Computed values

ZrRuP2 (Pnma, No. 62) by r²SCAN+rVV10 → D_calc 6.14 g/cc, signed distance to the hull of all other phases (positive above) 254 meV atom⁻¹, atomization energy per atom 5.81 eV atom⁻¹, density of states at the Fermi level 0.16 per eV per atom
Sc7Pd3H8 (P4/mmm, No. 123) by DFT (r2SCAN) → net magnetic moment μ 0.00 μB/atom
Ti4O3N2 (Immm) by DFT (r2SCAN) → D_calc 4.70 g/cc, atomization energy per atom 6.45 eV atom⁻¹, density of states at the Fermi level 0.473 per eV per atom
Ta10Si3Bi6 (C2, No. 5), nonmagnetic calculation by r²SCAN+rVV10 → D_calc 12.03 g/cc, atomization energy per atom 6.19 eV atom⁻¹, density of states at the Fermi level 0.457 per eV per atom
Li4O (I4_1/amd, No. 141) by DFT (r2SCAN) → computed energy band gap 0.25 eV
KFeO(CO3) (P2_1/c, No. 14) by r²SCAN+U → volume 12.9 Å^3/atom
YGa2 (P6/mmm, No. 191) by DFT (r2SCAN) → D_calc 6.07 g/cc, signed distance to the hull of all other phases (positive above) -63 meV atom⁻¹, atomization energy per atom 4.04 eV atom⁻¹, density of states at the Fermi level 0.36 per eV per atom
Re(NH3)2O(OH)2·2H2O (C2/m, No. 12) by hybrid DFT (HSE06) → computed energy band gap 0.00 eV
AuNbSbTe4 (Cmc2_1, No. 36) by r²SCAN+rVV10 → D_calc 7.59 g/cc, signed distance to the hull of all other phases (positive above) 44 meV atom⁻¹, atomization energy per atom 3.60 eV atom⁻¹, density of states at the Fermi level 0.23 per eV per atom
Ti3MoN5 (P2_1, No. 4) by DFT (r2SCAN) → D_calc 5.59 g/cc, atomization energy per atom 6.32 eV atom⁻¹, density of states at the Fermi level 0.20 per eV per atom
CuAuGa2Al2 (R-3m, No. 166), (01-15) surface plane by DFT (r2SCAN) → surface formation energy 1.10 J m⁻²
β-MgMoO4 (C2/m) by the RPA on formation and cohesion (on r²SCAN's orbitals) → random-phase-approximation (RPA) formation energy -2.38 eV atom⁻¹, RPA cohesive energy 5.30 eV atom⁻¹ [experiment: formation enthalpy -329.9 kcal/mol (298 K)]
MgScTi3V3N8 (R-3m, No. 166) by DFT (r2SCAN) → largest site-resolved magnetic moment 1.48 Bohr magnetons, μ0M 0.00 T, absolute DOS spin polarization at EF 0.00 %, energetic preference for ferromagnetism over the lowest-lying alternative ordering -110 meV per magnetic atom
BaIn2Bi2 (R-3m, No. 166) by r²SCAN+rVV10 → D_calc 6.97 g/cc, signed distance to the hull of all other phases (positive above) 11 meV atom⁻¹, atomization energy per atom 3.05 eV atom⁻¹, density of states at the Fermi level 0.01 per eV per atom
AuInHfF6 (P2_1, No. 4) by DFT (r2SCAN) → heat of formation -3.06 eV atom⁻¹
CeVO4 (C2/m, No. 12) by DFT (r2SCAN) → computed energy band gap 0.16 eV [experiment: CeVO4 (I41/amd): band gap 1.8 eV (powder, diffuse reflectance)]